Calculated properties

Compound	Space group	System	Method	Remark	Result	lab value
monoclinic SnTeS	P2$_{1}$/c	-	DD-r2SCANH with spin-orbit coupling	-	DD-r²SCANH direct–fundamental gap difference E$_{g}$,dir − E$_{g}$ 0.00 eV	-
trigonal Ca$_{3}$Al$_{3}$SbSi$_{2}$O$_{14}$	P321	-	a hybrid's calculation of manganese's light (HSE06 ΔSCF on r2SCAN+U's structure, scaled to measurement)	-	photon energy of Mn(II) emission 1.998 eV	-
(112) orthorhombic YWB$_{4}$ surface	Immm	-	r2SCAN	-	WF 3.45 eV	-
(131) orthorhombic ordered W$_{0.5}$Mo$_{0.5}$ surface	Cmmm	-	r2SCAN	-	WF 4.22 eV	-
orthorhombic Na$_{2}$PbI$_{4}$	Cmmm	-	r2SCAN+rVV10	-	atomic volume 37.4 Å3/atom	-
hexagonal EuPd$_{2}$Al$_{3}$	P6/mmm	-	r2SCAN	-	crystal density 6.75 g/cm^3; formation energy with respect to competing phases -21 meV per atom; atomization energy per atom 4.33 eV atom⁻¹; D(E$_{F}$) 0.71 per eV per atom	-
(010) monoclinic MgHg$_{2}$Te$_{3}$ surface	Cc	-	r2SCAN+rVV10	-	electron affinity (semilocal DFT) 4.56 eV; semilocal IP 5.35 eV	-
monoclinic Sc$_{4}$SbTe$_{4}$	C2/m	-	r2SCAN	-	K$_{0}$ 48 GPa	-
KDyO2	R-3m	(0001) surface	r2SCAN	-	surface energy 0.78 J/m2	-
orthorhombic CuMgVO$_{4}$	Cmcm	-	DD-r2SCANH with spin-orbit coupling	-	DD-r²SCANH direct–fundamental gap difference E$_{g}$,dir − E$_{g}$ 0.20 eV	-
orthorhombic VMoB$_{2}$	Amm2	-	r2SCAN+rVV10	-	atomic volume 9.6 Å3/atom	-
(111) face-centered cubic palladium surface	-	-	BEEF-vdW, on RPBE's structures	-	H adsorption energy (BEEF-vdW) -0.39 eV; S adsorption energy (BEEF-vdW) -1.49 eV; hydrogen adsorption energy minus sulfur adsorption energy with the BEEF-vdW functional 1.09 eV	-
monoclinic Ag$_{3}$BiSe$_{4}$	C2/m	-	HSE06 with spin-orbit coupling	-	calculated bandgap energy 0.00 eV	-
monoclinic Ca$_{8}$Y$_{7}$Bi$_{8}$TiSe$_{32}$	C2/m	-	HSEsol	-	crystal density 5.50 g/cm^3; formation energy with respect to competing phases 33 meV per atom	-
orthorhombic MgAu$_{14}$In	Amm2	-	r2SCAN	-	E$_{form}$ -0.10 eV atom⁻¹	-
pyrite-type CdS2	Pa-3	-	r2SCAN+rVV10	-	crystal density 4.66 g/cm^3; formation energy with respect to competing phases 20 meV per atom; atomization energy per atom 3.00 eV atom⁻¹	-
Ba4Al2Te2S5	P4/mbm	-	r2SCAN	-	crystal density 4.52 g/cm^3; formation energy with respect to competing phases 43 meV per atom; atomization energy per atom 4.59 eV atom⁻¹	-
CsCl-type CaPd	Pm-3m	-	r2SCAN+rVV10	-	calculated bandgap energy 0.00 eV	-
Ce2Co15Ga2	R-3m	(0001) surface	r2SCAN	-	surface energy 1.95 J/m2	-
hexagonal MgPdAl	P6$_{3}$/mmc	-	r2SCAN	-	magnetization M 0.00 μ_B/atom	-
Ce1 Cu4 Ga1	#65	-	r2SCAN	-	magnetization M 0.00 μ_B/atom	-
α-dilanthanum trisulfide	-	-	r2SCAN	-	calculated minimum vertical gap between the valence and conduction bands 1.35 eV	La2S3 (γ, Th3P4-defect structure, I-43d): optical gap 2.8 eV
tetragonal Rh$_{34}$AsS$_{30}$	P4/mmm	spin polarisation off	r2SCAN	-	E$_{form}$ -0.54 eV atom⁻¹	-
orthorhombic Sc$_{4}$GeTe$_{3}$	Cmmm	-	r2SCAN	-	surface energy γ of the lowest-energy face in its most stable termination 0.49 J/m2; work function ϕ of the energetically favoured termination of the easiest-to-form crystal face 3.52 eV	-
monoclinic LiGe$_{2}$Te$_{3}$	C2/m	-	r2SCAN+rVV10	-	atomic volume 28.5 Å3/atom	-
monoclinic ordered Sr$_{0.25}$Ca$_{1.75}$Hf$_{3}$O$_{8}$	Cm	-	HSE06	-	calculated fundamental gap including spin–orbit effects 5.85 eV	-
tetragonal Ba$_{3}$Zr$_{2}$O$_{7}$	I4/mmm	V$_\text{Zr}^{0}$	r2SCAN	-	vacancy-induced Δμ$_{tot}$ 0.00 μB	-
(123) tetragonal AgCuHgSnSe$_{4}$ surface	I$\bar{4}$	-	r2SCAN	-	surface energy 0.37 J/m2	-
hexagonal ordered Sc$_{0.5}$Al$_{0.5}$N	P6$_{3}$mc	-	r2SCAN+rVV10	-	E$_{form}$ -1.75 eV atom⁻¹	-
orthorhombic MnCoB$_{3}$	Cmcm	-	r2SCAN	-	shear modulus μ 164 GPa; Young's modulus 402 GPa	-
Pr2Sn2O7	Fd-3m	(211) surface	r2SCAN	may be polar	surface energy 1.90 J/m2	-
BaCu3Sb2	C2/m	-	r2SCAN+rVV10	-	shear modulus μ 20 GPa; Young's modulus 53 GPa	-